Calculated properties

When SrMn2As2 (trigonal CaAl2Si2-type, P-3m1) is measured, the Debye temperature is 303 K (single crystal, calorimetric, heat capacity). Within DFT (r2SCAN), SrMn2As2 in I4/mmm is found to have a high-frequency edge of the phonon DOS of 254 cm-1, a zone-center wavenumber ν_LO of the highest longitudinal mode of 249 cm-1, an average phonon frequency ⟨ω⟩ of 147 cm-1, a Θ_D from the first moment of the phonon DOS of 282 K, a largest phonon DOS gap of 0 cm-1 and a zero-point energy of 27.3 meV/atom.